Relaxed structures from a DFT study of interstitial Co in BN (F-43m)

They can include metastable forms and reference structures, such as a clean host or a free molecule. Learned potentials proposed many of the starting structures, and made any amorphous part.

A periodic cell (B64CoN64, charge +1, net moment 2 μB), relaxed in r2SCAN with forces of up to 0.38 eV/Å left:
129
Lattice="-7.2194 0 7.2194 0 7.2194 7.2194 -7.2194 7.2194 0" pbc="T T T"
B -3.587 3.621 0.033
B -0.014 1.791 1.784
B -1.809 3.605 1.802
B -3.606 5.419 1.814
B -5.42 7.216 1.802
N -2.715 2.703 2.697
N -4.514 4.511 2.7
N -6.323 6.311 2.696
N -8.13 8.114 2.694
B -3.599 0.026 3.594
B -1.822 1.794 3.595
B -3.614 3.607 3.602
B -0.065 3.578 3.564
B -8.999 5.426 3.594
B -5.418 5.41 3.602
B -1.814 5.41 3.607
B -7.23 7.203 3.596
B -3.615 7.211 3.607
B -5.446 8.96 3.564
N -4.515 2.706 4.505
N -6.319 4.51 4.505
N -2.712 4.507 4.506
N -8.12 6.318 4.506
N -4.518 6.312 4.506
N -9.926 8.123 4.505
N -6.343 8.095 4.497
N -8.151 9.9 4.497
B -5.684 10.561 5.313
B -5.434 0.028 5.42
B -3.616 1.805 5.41
B -8.997 3.591 5.421
B -5.419 3.607 5.409
B -1.819 3.602 5.409
B -7.219 5.409 5.41
B -3.614 5.411 5.408
B -0.039 5.41 5.424
B -9.007 7.237 5.41
B -5.423 7.206 5.409
B -1.811 7.214 5.413
B -7.269 8.976 5.402
B -3.615 8.987 5.424
B -10.716 5.523 5.608
N -6.32 2.705 6.312
N -8.117 4.511 6.321
N -4.516 4.509 6.31
N -6.321 6.312 6.31
N -2.713 6.312 6.31
N -11.733 8.126 6.321
N -8.128 8.116 6.313
N -4.52 8.108 6.319
N -9.933 9.923 6.31
N -6.37 9.875 6.347
N -8.137 11.724 6.319
N -9.861 6.383 6.364
B -5.423 1.8 7.213
B -7.224 3.603 7.213
B -3.614 3.606 7.209
B -8.994 5.415 7.25
B -5.419 5.41 7.208
B -1.808 5.414 7.212
B -10.829 7.25 7.25
B -7.215 7.216 7.216
B -3.612 7.216 7.212
B -0.005 7.214 7.21
B -9.028 9.029 7.216
B -5.411 9.007 7.23
B -1.81 9.02 7.211
B -7.238 10.833 7.231
B -12.623 5.438 7.252
N -8.129 2.702 8.11
N -9.901 4.514 8.145
N -6.325 4.508 8.11
N -11.729 6.343 8.145
N -8.113 6.321 8.125
N -4.514 6.319 8.106
N -13.543 8.114 8.11
N -9.923 8.131 8.126
N -6.318 8.121 8.117
N -2.712 8.119 8.11
N -11.737 9.918 8.109
N -8.124 9.926 8.118
N -4.515 9.925 8.114
N -9.924 11.73 8.106
N -6.318 11.729 8.113
N -8.125 13.533 8.11
B -5.435 3.59 8.988
B -7.237 5.408 9.005
B -3.593 5.431 8.985
B -9.025 7.219 9.029
B -5.41 7.239 8.999
B -1.806 7.22 9.011
B -10.837 9.008 9.005
B -7.218 9.027 9.024
B -3.612 9.026 9.013
B -9.006 10.834 9
B -5.416 10.829 9.018
B -7.218 12.632 9.013
N -11.73 11.735 9.833
N -8.137 4.507 9.908
N -9.925 6.319 9.929
N -6.349 6.345 9.888
N -11.737 8.107 9.908
N -8.123 8.122 9.924
N -4.514 8.129 9.911
N -13.552 9.912 9.905
N -9.899 9.896 9.888
N -6.318 9.926 9.92
N -8.115 11.73 9.911
N -9.928 13.536 9.917
B -5.464 5.528 10.7
B -10.72 10.776 10.703
B -7.237 7.233 10.833
B -9.011 9.008 10.833
B -5.417 9.029 10.824
B -7.216 10.827 10.823
N -8.131 6.317 11.725
N -9.927 8.114 11.726
N -6.329 8.13 11.725
N -11.786 9.779 11.713
N -8.114 9.916 11.726
N -13.687 11.675 11.715
N -9.824 11.721 11.722
N -11.744 13.64 11.72
Co -11.773 11.694 11.843
B -7.221 9.022 12.632
N -8.127 8.117 13.526
N -9.938 9.928 13.524
N -13.536 13.525 13.524
N -11.614 11.849 13.707

A periodic cell (B64CoN64, charge -1), relaxed in r2SCAN with forces of up to 0.58 eV/Å left:
129
Lattice="-7.2194 0 7.2194 0 7.2194 7.2194 -7.2194 7.2194 0" pbc="T T T"
B -1.799 1.772 0.036
B -1.791 0.039 1.767
B -1.804 3.598 1.817
B -3.615 5.406 1.811
B -5.414 7.216 1.811
B -7.21 9.026 1.819
N -2.716 2.703 2.711
N -4.521 4.507 2.711
N -6.318 6.316 2.709
N -8.11 8.136 2.706
B -8.939 5.541 3.486
B -3.665 0.085 3.604
B -1.809 1.803 3.614
B -7.23 3.607 3.622
B -3.619 3.604 3.615
B -5.423 5.411 3.615
B -1.81 5.411 3.615
B -7.214 7.231 3.615
B -3.615 7.216 3.621
B -5.423 9.02 3.624
B -7.223 10.827 3.614
N -4.524 2.705 4.514
N -6.325 4.509 4.516
N -2.717 4.509 4.515
N -8.112 6.327 4.505
N -4.522 6.313 4.517
N -9.942 8.129 4.515
N -6.325 8.121 4.515
N -8.132 9.925 4.515
B -7.206 1.788 5.422
B -5.422 3.603 5.423
B -1.814 3.607 5.42
B -7.229 5.405 5.419
B -3.619 5.411 5.422
B -9.051 7.193 5.406
B -5.43 7.217 5.42
B -1.804 7.21 5.428
B -10.84 9.019 5.423
B -7.236 9.02 5.419
B -5.42 10.829 5.417
B -7.223 12.632 5.418
B -8.915 3.496 5.528
B -3.612 8.992 5.458
B -10.694 5.201 5.595
N -6.309 2.696 6.328
N -4.524 4.511 6.319
N -6.336 6.317 6.311
N -2.716 6.313 6.321
N -11.734 8.115 6.323
N -8.146 8.117 6.312
N -4.53 8.112 6.326
N -9.939 9.926 6.317
N -6.338 9.926 6.318
N -8.131 11.729 6.318
N -8.084 4.49 6.357
N -9.915 6.286 6.351
B -7.206 3.604 7.239
B -9.012 5.399 7.242
B -5.439 5.418 7.215
B -1.809 5.413 7.222
B -10.835 7.204 7.222
B -7.243 7.22 7.214
B -3.623 7.227 7.218
B -12.625 9.015 7.229
B -9.042 9.022 7.223
B -5.436 9.025 7.221
B -10.84 10.822 7.226
B -7.236 10.826 7.226
B -5.421 12.622 7.226
B -7.21 14.426 7.219
B -3.612 10.786 7.256
N -8.114 2.696 8.138
N -9.928 4.496 8.137
N -6.346 4.51 8.103
N -11.736 6.308 8.128
N -8.14 6.317 8.12
N -4.54 6.351 8.084
N -13.531 8.115 8.128
N -9.94 8.118 8.126
N -6.347 8.135 8.109
N -2.71 8.127 8.117
N -11.735 9.92 8.126
N -8.146 9.931 8.127
N -4.53 9.918 8.133
N -9.941 11.728 8.114
N -6.325 11.729 8.123
N -8.109 13.538 8.107
B -3.658 5.421 8.945
B -5.434 3.619 9.018
B -7.244 5.422 9.01
B -9.038 7.219 9.026
B -5.449 7.238 9.008
B -10.836 9.024 9.041
B -7.243 9.032 9.025
B -3.623 9.029 9.018
B -5.43 10.826 9.029
B -7.213 12.631 9.015
B -9.05 10.84 9.051
N -11.911 11.829 9.763
N -9.887 13.655 9.802
N -8.131 4.51 9.929
N -9.935 6.313 9.932
N -6.397 6.357 9.884
N -11.736 8.117 9.936
N -8.141 8.124 9.927
N -4.541 8.163 9.889
N -13.54 9.922 9.934
N -6.337 9.934 9.926
N -8.113 11.74 9.918
N -9.918 9.896 9.955
B -5.523 5.466 10.78
B -7.244 7.236 10.823
B -9.014 9.007 10.847
B -5.439 9.032 10.827
B -10.706 10.661 11.032
Co -10.693 12.475 11.012
N -11.922 13.71 11.62
N -8.131 6.316 11.734
N -9.928 8.108 11.748
N -6.348 8.144 11.735
N -13.554 11.736 11.728
N -11.758 9.872 11.772
N -8.085 9.886 11.754
N -9.882 11.409 12.049
B -5.436 7.228 12.626
N -8.114 8.106 13.547
N -13.539 13.529 13.54
N -9.907 9.845 13.618
N -11.756 11.689 13.595

A periodic cell (B64CoN64, net moment 1 μB), relaxed in r2SCAN with forces of up to 0.42 eV/Å left:
129
Lattice="-7.2194 0 7.2194 0 7.2194 7.2194 -7.2194 7.2194 0" pbc="T T T"
B -1.773 0.017 1.787
B -3.587 1.816 1.786
B -5.399 3.611 1.788
N -2.692 2.711 2.688
N -4.498 4.512 2.689
N -6.302 6.313 2.691
N -8.11 8.118 2.69
B -5.403 1.815 3.604
B -1.79 1.808 3.591
B -7.205 3.607 3.599
B -3.594 3.613 3.593
B -5.399 5.413 3.596
B -7.209 7.215 3.593
B -5.396 8.984 3.629
N -4.497 2.712 4.494
N -6.304 4.512 4.494
N -2.691 4.512 4.495
N -8.117 6.317 4.484
N -4.496 6.315 4.498
N -9.915 8.126 4.49
N -6.307 8.108 4.502
N -8.107 9.93 4.492
B -5.4 0.016 5.416
B -7.196 1.81 5.411
B -3.597 1.808 5.397
B -9.001 3.609 5.407
B -5.403 3.605 5.399
B -1.791 3.609 5.397
B -7.224 5.416 5.383
B -3.593 5.414 5.397
B -9.017 7.22 5.39
B -5.403 7.227 5.392
B -7.206 9.027 5.396
B -3.584 9 5.428
N -6.299 2.705 6.302
N -8.131 4.51 6.276
N -4.505 4.512 6.295
N -9.922 6.317 6.289
N -2.683 6.319 6.293
N -6.322 6.35 6.256
N -11.716 8.118 6.296
N -8.117 8.132 6.288
N -4.491 8.126 6.296
N -9.916 9.931 6.298
N -6.304 9.931 6.298
N -8.107 11.732 6.298
B -5.456 5.426 7.104
B -8.995 1.81 7.211
B -10.807 3.607 7.203
B -7.222 3.61 7.187
B -3.603 3.609 7.212
B -12.617 5.413 7.204
B -9.025 5.418 7.185
B -14.42 7.219 7.207
B -10.814 7.216 7.2
B -7.22 7.236 7.187
B -3.574 7.259 7.168
B -12.616 9.006 7.197
B -9.013 9.027 7.199
B -5.398 9.034 7.194
B -7.205 10.83 7.202
B -8.992 12.634 7.191
N -6.467 4.61 7.939
N -4.466 6.426 8.018
N -8.104 2.703 8.108
N -9.912 4.512 8.102
N -11.715 6.314 8.104
N -8.148 6.352 8.084
N -13.52 8.112 8.106
N -9.904 8.111 8.1
N -6.314 8.146 8.092
N -2.679 8.137 8.101
N -11.688 9.85 8.081
N -8.108 9.93 8.1
N -4.496 9.93 8.102
N -9.891 11.741 8.092
N -6.301 11.73 8.103
N -8.101 13.537 8.105
B -3.462 5.544 8.908
B -9.008 3.606 9.004
B -10.812 5.413 9.008
B -7.302 5.425 8.953
B -12.616 7.214 9.012
B -9.016 7.227 9.004
B -5.403 7.311 9.006
B -14.431 9.006 9.013
B -10.779 8.985 9.013
B -7.212 9.035 9.009
B -9 10.821 9.018
B -7.203 12.631 9.009
Co -5.212 5.147 9.183
B -12.457 10.533 9.171
N -8.111 4.512 9.902
N -9.908 6.314 9.908
N -6.387 6.423 9.94
N -11.705 8.103 9.92
N -8.109 8.128 9.912
N -4.494 8.141 9.913
N -13.545 9.849 9.938
N -9.843 9.863 9.926
N -6.302 9.93 9.91
N -8.105 11.729 9.911
N -9.89 13.556 9.91
N -11.594 11.266 10.042
B -7.197 3.607 10.805
B -9.01 5.415 10.815
B -10.804 7.209 10.822
B -3.598 7.224 10.811
B -7.241 7.257 10.832
B -8.979 8.999 10.82
B -9.01 12.623 10.814
B -5.493 5.534 10.942
B -10.705 10.699 10.924
N -8.112 6.319 11.724
N -9.899 8.108 11.725
N -6.306 8.134 11.726
N -8.097 9.92 11.724
N -13.533 11.737 11.735
N -9.891 11.716 11.735
N -11.717 13.553 11.734
N -11.698 9.858 11.784
B -9.004 7.214 12.623
B -12.606 10.819 12.626
B -14.435 12.632 12.633
B -10.813 12.624 12.617
N -8.1 8.121 13.523
N -9.9 9.92 13.53
N -11.713 11.728 13.52
N -13.521 13.537 13.523
